Simulation summary

We ran PBE on a (11-20)-oriented Co<sub>2</sub>NiSi<sub>6</sub> surface (space group P-3m1) (t<sub>film</sub> = 5.7 Å) and found that its average distance from each atom to its closest neighbor is 2.309 Å, its distance between the top and bottom atomic planes of the slab is 3.890 Å and its shortest interatomic distance is 2.290 Å. When a (001)-oriented ordered Zr<sub>0.5</sub>Ti<sub>0.5</sub>O<sub>2</sub> surface (space group C2/m) (t<sub>film</sub> = 14.5 Å) is calculated with r2SCAN, the calculated bandgap energy is 3.35 eV. In experiments on bulk Zr0.5Ti0.5O2 (alloy, Pbcn), the band gap is 3.65 eV (diffuse reflectance at room temperature). When the (11-20) surface of BaPtSb (space group P-6m2) (4.6 Å film) is calculated with PBE, the average distance from each atom to its closest neighbor is 2.848 Å, the distance between the top and bottom atomic planes of the slab is 3.347 Å and the shortest interatomic distance is 2.601 Å. We ran PBE+D3 on a (11-20)-oriented LuNaS<sub>2</sub> surface (space group R-3m) (t<sub>film</sub> = 7.6 Å) (remark: doubtful: it includes the strain energy of another functional's geometry) and found that its E<sub>surf</sub> is 1.14 J m-2. We ran rSCAN on a (110)-oriented antifluorite Li<sub>2</sub>S surface (space group Fm-3m) (t<sub>film</sub> = 4.0 Å) and found that its ionization potential is 5.50 eV. We ran PBEsol on a neutral V<sub>Si</sub> center (site 2 of 5) in C<sub>5</sub>GeSi<sub>5</sub>Sn (space group P3m1) (vs. pure elements, 36 atoms/cell) and found that its formation energy is 5.72 eV. When a neutral Al<sub>Sc</sub> center in AlGa<sub>2</sub>O<sub>6</sub>Sc (space group R3) (vs. pure elements, 40 atoms/cell) is calculated with r2SCAN+D3(BJ), the formation energy is 1.50 eV. We ran LDA on a (110)-oriented AlB<sub>2</sub>P<sub>3</sub> surface (space group Cmc2<sub>1</sub>) (t<sub>film</sub> = 15.5 Å) and found that its calculated bandgap energy is 0.87 eV. We ran r2SCAN on GeSb<sub>2</sub>Te<sub>4</sub> (space group R3m) (remark: doubtful: it includes the strain energy of another functional's geometry) and found that its formation energy per atom is -0.09 eV per atom. When GeSb2Te4 (phase not stated) is measured, the formation enthalpy is -92 kJ/mol. When a (100)-oriented MoNb surface (space group P2/m) (t<sub>film</sub> = 3.7 Å) is calculated with r2SCAN, the electronic DOS in a window of about ±0.2 eV centered on the Fermi energy is 1.064 states/eV per atom. We ran PBE on a nanosheet of PtSSe and found that its cell parameter a is 3.657 Å, its average distance from each atom to its closest neighbor is 2.454 Å, its vertical distance between the top and bottom atoms is 2.542 Å and its mean Se–neighbor distance (3 nearest neighbors) is 2.499 Å. When YLuO3 (space group P-3m1) is calculated with PBEsol, the cell parameter a is 3.584 Å and the cell parameter along the c axis is 11.42 Å. When K<sub>2</sub>NaNb<sub>2</sub>O<sub>9</sub>Ta (space group Pm) is calculated with PBEsol, the mixing energy relative to K<sub>3</sub>TaNb<sub>2</sub>O<sub>9</sub> and Na<sub>3</sub>TaNb<sub>2</sub>O<sub>9</sub> in the Amm2 structure is 0.669 meV atom⁻¹. We ran WC on a film, in (0001) orientation, of Sb (t ≈ 7 Å, outermost Sb atoms replaced with Bi) (remark: doubtful) and found that its work function Φ is 3.92 eV. We ran PBE on a (100)-oriented ordered Nb<sub>0.5</sub>Ta<sub>0.5</sub> surface (space group Cmmm) (t<sub>film</sub> = 4.9 Å) and found that its calculated bandgap energy is 0.00 eV. When In2GaAlSb3As (space group Pmm2) is calculated with PBEsol (remark: doubtful), the θ<sub>D</sub> from the mean sound velocity is 231.2 K. We ran PBE on an Ag<sub>Re</sub> center in ReTa (space group Cmmm) (1 of 16 replaced) and found that its electronic DOS in a window of about ±0.4 eV centered on the Fermi energy is 0.562 states/eV per atom. When hexagonal AsRb<sub>3</sub> is calculated with PBE, the formation energy per atom is -0.27 eV per atom. We ran HSE06@PBE on a (110)-oriented HfS<sub>4</sub>Sn surface (space group Imma) (t<sub>film</sub> = 7.7 Å) and found that its ionization potential is 6.75 eV. We ran LDA on a Se<sub>P</sub> center in GaP (space group I-4m2) (+2.4% (001) epitaxial strain, dopant fraction 1/16) and found that its calculated widest DOS gap near the Fermi level E<sub>F</sub> is 0.971 eV and its calculated ε(lowest unoccupied) − ε(highest occupied) is 0.000 eV. Experiment gives GaP (F-43m) a band gap of 2.25 eV (p-type). We ran r2SCAN on Au substituting for Cd (site 1 of 2) in CdZnS2 (space group P3m1) (25% Au) and found that its calculated widest DOS gap near the Fermi level E<sub>F</sub> is 0.347 eV and its calculated ε(lowest unoccupied) − ε(highest occupied) is 0.000 eV. When ordered Hf<sub>0.5</sub>Zr<sub>0.5</sub>O<sub>2</sub> (space group P2<sub>1</sub>) is calculated with PBEsol, the formation energy per atom is -3.58 eV per atom. When As<sub>3</sub>BiCa<sub>3</sub>P<sub>2</sub>Zn<sub>6</sub> (space group P31m) is calculated with PBE, the density is 5.125 g/cc, the average distance from each atom to its closest neighbor is 2.601 Å, the cell parameter a is 7.296 Å, the cell parameter along the c axis is 7.086 Å, the mean Bi–neighbor distance (4 nearest neighbors) is 2.783 Å and the mean P–neighbor distance (4 nearest neighbors) is 2.473 Å. When AsIn<sub>3</sub>NSb (space group Cm) is calculated with r2SCAN, the electronic DOS in a window of about ±0.4 eV centered on the Fermi energy is 0.153 states/eV per atom.